Simulation summary

Within DFT-r2SCAN, cubic Pd6TiSc [Fm-3m] is found to have a calculated electronic band gap of 0.00 eV.
orthorhombic MgSrH4 [Cmc2_1] was studied in r2SCAN+rVV10, where its pressure dependence of the mean index of refraction d⟨n⟩/dP equals 10.33 10⁻³ per GPa, its stress-optical constant C_max equals 8.06 per TPa, its maximum M2 (longitudinal acoustic mode) equals 6.60 10⁻¹⁵ s³/kg and its highest value of the Brillouin figure n⁷p²/(ρv) equals 326.6 10⁻⁹ m² s/kg.
Within DFT-r2SCAN, rhombohedral dysprosium borate [R-3c] (temperature: 300) is found to have a maximum directional lattice thermal conductivity at 300 K from the Boltzmann transport equation with r2SCAN of 4.55 W/m·K, a lattice contribution to the thermal conductivity at 300 K (directional average, single isotope per element, r2SCAN + BTE) of 4.55 W/m·K, a Γ_4ph/Γ_total of heat-carrying phonons at 300 K (r2SCAN, BTE) of 7.0 %, a r2SCAN BTE mean free path Λ50 at 50% thermal conductivity accumulation at 300 K of 12.8 nm, an a-axis lattice thermal conductivity at 300 K (r2SCAN, phonon BTE) of 4.39 W/m·K and a lattice contribution to the thermal conductivity along b at 300 K (Boltzmann transport, r2SCAN meta-GGA) of 4.39 W/m·K.
Within DFT-r2SCAN, hexagonal Ni6WTi [P-6m2] is found to have a volume per atom of 11.5 Å³ per atom.
trigonal CdHgTe2 [P3m1] was studied in DFT-r2SCAN, where its volume per atom equals 35.4 Å³ per atom.
beta′-molybdenum(VI) oxide was studied in DFT-r2SCAN, where its shear modulus G equals 42 GPa and its E equals 89 GPa.
Within Boltzmann equation in r2SCAN+rVV10, rhombohedral Ga11Cd3Ag3Te20 [R3] is found to have a relative coherence contribution to the lattice thermal conductivity at 300 K (dispersion-corrected r2SCAN) of 19 %, a ratio of κL in the most conductive direction to that in the least conductive at 300 K (Boltzmann transport, r²SCAN) of 1.10, a lattice thermal conductivity along the least conductive direction at 300 K (BTE, r2SCAN) of 0.57 W/m·K, a mean relative phonon linewidth at 300 K (dispersion-corrected r2SCAN) of 2.9 % and a mean κ_lat at T = 300 K obtained by solving the phonon Boltzmann equation with r2SCAN force constants of 0.58 W/m·K.
BeO [P63mc] was studied in DFT-r2SCAN, where its formation energy per atom equals -2.98 eV/atom. In experiments on BeO (bromellite, P63mc), the formation enthalpy is -609.4 kJ/mol (298.15 K).
orthorhombic Fe4O3F5 [Cmcm] was studied in r2SCAN+U (remark: without scattering by spins), where its a-axis lattice thermal conductivity κ_lat at 300 K (r2SCAN+U, phonon BTE) equals 5.86 W/m·K, its lattice contribution to the thermal conductivity along b at 300 K (Peierls–Boltzmann equation, r2SCAN with a Hubbard U correction) equals 8.26 W/m·K, its r²SCAN+U Boltzmann transport lattice thermal conductivity κ_lat along [001] at 300 K equals 6.52 W/m·K, its phonon thermal conductivity κph in the direction where it is highest, from the Boltzmann equation with r2SCAN+U at 300 K equals 8.26 W/m·K and its orientation-averaged κph at 300 K with all elements monoisotopic (Boltzmann transport, r2SCAN with a Hubbard U correction) equals 6.89 W/m·K.
tetragonal Pt4PdS5 [P4_2/m] (temperature: 300) was studied in DFT-r2SCAN, where its maximum directional lattice thermal conductivity at 300 K from the Boltzmann transport equation with r2SCAN equals 42.86 W/m·K, its lattice contribution to the thermal conductivity at 300 K (directional average, single isotope per element, r2SCAN + BTE) equals 44.63 W/m·K, its Γ_4ph/Γ_total of heat-carrying phonons at 300 K (r2SCAN, BTE) equals 9.0 %, its r2SCAN BTE mean free path Λ50 at 50% thermal conductivity accumulation at 300 K equals 197.1 nm, its a-axis lattice thermal conductivity at 300 K (r2SCAN, phonon BTE) equals 42.86 W/m·K and its lattice contribution to the thermal conductivity along b at 300 K (Boltzmann transport, r2SCAN meta-GGA) equals 42.86 W/m·K.
Within DFT-r2SCAN, L12 Pt3Ga [Pm-3m] is found to have a volume per atom of 14.9 Å³ per atom. In experiments on Pt3Ga (P4/mbm), the volume is 14.76 Å³/atom (diffraction).
monoclinic In4BaSe7 [Pc] was studied in the Wannier-Mott model (on r2SCAN's masses and permittivity) (remark: by the Wannier-Mott model), where its calculated exciton binding energy Eb accounted for in the optical band gap equals 0.05 eV.
tetragonal SrBaF [P4/nmm] was studied in DFT-r2SCAN (remark: the magnetic order is undecided), where its maximum local magnetic moment equals 0.23 Bohr magnetons, its μ_0M_s equals 0.00 T and its Fermi-level spin polarization magnitude equals 0.00 %.
Within r2SCAN+rVV10, the (41-50) face of rhombohedral nitrosonium hexafluorophosphate [R3] (remark: perhaps lowered by a distortion) is found to have a surface energy of 0.16 J m⁻².
MgHfH4 [R-3m] (spin-orbit: if heavy) was studied in the bands' velocities (r2SCAN, with PBEsol's spin-orbit correction), where its r2SCAN plasma energy including any spin-orbit correction equals 3.78 eV.
CaThNb2O8 [I-4] was studied in DFT-r2SCAN, where its volume per atom equals 13.2 Å³ per atom.
rhombohedral TaSnS2 [R-3m] was studied in r2SCAN, with independent particles, where its k (film, λ = 248 nm) equals 1.36 and its film n at 248 nm equals 2.33.
rhombohedral Al4Ti2C5 [R-3m] was studied in DFT-r2SCAN, where its calculated density equals 3.64 g/cm³, its crystal binding energy relative to isolated atoms equals 6.04 eV/atom and its D(EF) equals 0.178 per eV per atom.
tetragonal Zr2Ba2RbN4F [I4/mmm] was studied in DFT-r2SCAN, where its formation energy per atom equals -1.76 eV/atom.
Co3Sn4Ge3 [Im-3m] was studied in DFT-r2SCAN, where its shear modulus G equals 41 GPa and its E equals 109 GPa.
The (110) surface of Sc5SiSe4 [I4/m] was studied in DFT-r2SCAN, where its work function equals 2.94 eV.
Within r2SCAN+U, at 300 K with vibrations, AlTiB2O6 [C2/c] is found to have a V(300 K) from r2SCAN+U including phonons of 8.06 Å³ per atom.
Within r2SCAN+U, rhombohedral Al2MgGeO6 [R3] is found to have a calculated density of 4.54 g/cm³.
Within HSEsol, orthorhombic ZnHgSi2As4 [P222_1] is found to have a volume per atom of 22.2 Å³ per atom.
Within DFT-r2SCAN, trigonal Ga14Au8K [P-3m1] is found to have a K0 of 64 GPa.
The (0001) surface of LiH [P63/mmc] was studied in DFT-r2SCAN, where its IP equals 5.00 eV.
Pt2TiO6 [P321] was studied in r2SCAN+U, where its volume per atom equals 10.5 Å³ per atom.
Within DFT-r2SCAN, hexagonal AlBe4Pt [P-6m2] is found to have a K0 of 150 GPa.
Within r2SCAN+D4, monoclinic Hg3S2O7 [C2] is found to have a calculated electronic band gap of 2.87 eV.
Within r2SCAN+rVV10, Ba4Bi3HgO12 [I41/a] is found to have a net magnetic moment μ of 0.00 μ_B/atom.
tetragonal PdBe2O3 [P4_2/mmc] was studied in DFT-r2SCAN, where its shear modulus G equals 97 GPa and its E equals 251 GPa.
Within DFT-r2SCAN, the (10-11) face of trigonal Hf6CN [P-31c] is found to have a surface energy of 2.30 J m⁻².